Calculated properties

HSEsol gives CsCdF3 in Pm-3m a computed lowest direct bandgap of 6.960 eV.

LDA predicts that rock-salt YSe in Fm-3m has a volume per atom of 22.3 Å3/atom. When it is measured, the volume is 23.76 Å³/atom (diffraction).

rev-vdW-DF2 predicts that rock-salt BaSe in Fm-3m (+1.6% biaxial strain in the (001) plane) has a volume per atom of 37.4 Å3/atom. In experiments on unstrained BaSe (Fm-3m), the volume is 35.94 Å³/atom (diffraction).

PBEsol predicts that Cr2OSe in R-3m (remark: not the ground state) has a density ρ of 6.141 g/cc, an average distance from each atom to its closest neighbor of 2.318 angstrom, a unit cell dimension a of 3.338 angstrom, a cell length c of 16.73 angstrom and an average Cr-site bond length (3 nearest neighbors) of 2.251 angstrom.